First-principles data

| compound | symmetry | method | remark | result | observed |
|---|---|---|---|---|---|
| Cd4Te3Se(110) surface | Pmn2_1, #31 | r2SCAN+rVV10 | - | surface energy σ 0.35 J m-2 | - |
| Ti6PtSb(312) surface | Pm-3, #200 | r2SCAN | - | work function 3.55 eV | - |
| YFe6Ga6(011) surface | Immm, #71 | r2SCAN | - | surface energy σ 1.85 J m-2 | - |
| Ti3Rh2Al | Fd-3m, #227 | r2SCAN | - | modulus of rigidity 68.3 GPa; Young's modulus 181 GPa | - |
| InGaAlSb3(100) surface | Imm2, #44 | r2SCAN+rVV10 | - | E_vac − E_VBM 4.79 eV | - |
| Rb3AuPb4 | Pmmn, #59 | r2SCAN | - | E_form -0.37 eV atom⁻¹ | - |
| Ti2NbB4 | Imm2, #44 | r2SCAN | - | E_form -0.98 eV atom⁻¹ | - |
| Y3Ni6Zn5 | Immm, #71 | r2SCAN | - | E_form -0.38 eV atom⁻¹ | - |
| Ba2As2Se5 | P2_1, #4 | r2SCAN+rVV10 | - | total magnetic moment per atom 0.00 Bohr magnetons per atom | - |
| Ca2NdFeO6 | Pc | r2SCAN | 4f moments left out | total magnetic moment per atom 0.00 Bohr magnetons per atom | - |
| ferberite (FeWO4) | P2/c | r2SCAN+U+rVV10 | - | mean atomic volume 11.2 Å3/atom | volume = 11.26 Å³/atom (diffraction) |
| SrSiO3 | Pm-3m, #221 | AFQMC on the volume (with the RPA's size correction) | - | bulk modulus K calculated with AFQMC 219.7 GPa; equilibrium volume V0 from auxiliary-field QMC 9.76 Å3/atom; AFQMC volume correction -0.3 % | bulk modulus = 211 GPa (diamond-anvil cell P-V data); SrSiO3 (C2/c): volume = 14.92 Å³/atom (293 K, diffraction) |